First-principles data

| formula | space group | system | functional | remark | result | measured |
|---|---|---|---|---|---|---|
| C15 CaPd2 | Fd-3m | at 3 GPa | SevenNet-l3i5 (machine-learned potential) | - | atomic volume 18.9 Å³/atom | - |
| ScSbSeTe2 | Cm | - | rev-vdW-DF2 | - | atomic volume 29.8 Å³/atom | - |
| rhombohedral MgCdSn₂O₆ | R3, rhombohedral | - | DFT (PBEsol) | - | atomic volume 12.1 Å³/atom | - |
| Hf3Nb3CrN7 | Cm | +1.5% biaxial strain in the (010) plane, other dimensions held | DFT (PBE) | - | DOS within ~0.4 eV of EF 0.336 states/eV per atom | - |
| tetragonal Fe₂CoPd | P4/mmm, tetragonal | (001) in-plane biaxial strain of -1.2% | EAM (force field) | - | E_strained − E_unstrained 0.415 meV/atom; average of the two in-plane principal stresses (tension taken as positive) -0.516 GPa | - |
| BiSbSTe₂ | - | two-dimensional structure, in-plane strain: +1.5%, biaxial | MACE-MPA-0+D3(BJ) (machine-learned potential) | - | frequency of the lowest Γ-point optical mode (negative values denote imaginary frequencies) 39.28 cm⁻¹ | - |
| tetragonal ZrSiSe₄ | P-4m2, tetragonal | at p = 0.5 GPa | DFT (PBEsol) | - | computed band-gap energy 0.00 eV | - |
| tetragonal PbTiO₃ | P4/mbm, tetragonal | - | MACE-MPA-0 (machine-learned potential) | - | ΔHf -2.43 eV/atom | PbTiO3 (P4mm): formation enthalpy = -1194 kJ/mol (298 K, Kubaschewski's thermochemical tables) |
| tetragonal Hf₂ZrNbO₈ | P-4m2, tetragonal | (110) in-plane biaxial strain of -1% | DFT (PBEsol) | - | E_strained − E_unstrained 3.220 meV/atom; average of the two in-plane principal stresses (tension taken as positive) -4.519 GPa | - |
| Al5ZnO8 | F-43m | on the lattice of Fe5ZnO8 | vdW-DF-C09 | - | DOS within ~0.4 eV of EF 0.086 states/eV per atom | - |
| hexagonal Co₂AgPd | P-6m2, hexagonal | - | DFT (PBE) | - | magnetic moment per atom 0.97 μB per atom | - |
| hexagonal GdAu₂ | P6/mmm, hexagonal | at p = 3 GPa | DFT (PBEsol) | - | elastic constant C13 73.76 GPa; elastic constant C33 99.32 GPa; elastic constant C44 29.78 GPa; maximum local spin moment 6.995 μ_B; Voigt-Reuss-Hill Poisson ratio ν_VRH 0.390; longitudinal sound velocity vl (polycrystalline) 3.107 km/s | - |
| tetragonal VMnZn₆ | P4/mmm, tetragonal | - | MACE-MPA-0 (machine-learned potential) | - | elastic constant C44 79.30 GPa | - |
| Sr3SnTi2O9 | P-3m1 | - | MACE-MPA-0 (machine-learned potential) | without LO-TO splitting | top zone-centre optical mode 784 cm⁻¹ | - |
| wurtzite BP | - | at p = 2.5 GPa | DFT (PBEsol) | - | atomic volume 11.4 Å³/atom | BP (F-43m) at ambient pressure: volume = 11.68 Å³/atom (diffraction) |
| trigonal MgZnO₂ | P3m1, trigonal | P3m1 configuration, 50% heteroatomic pairs | rigid-ion Morse (force field) | - | ΔE relative to the P3m1 ordered structure (33% unlike pairs) -0.156 meV/atom | - |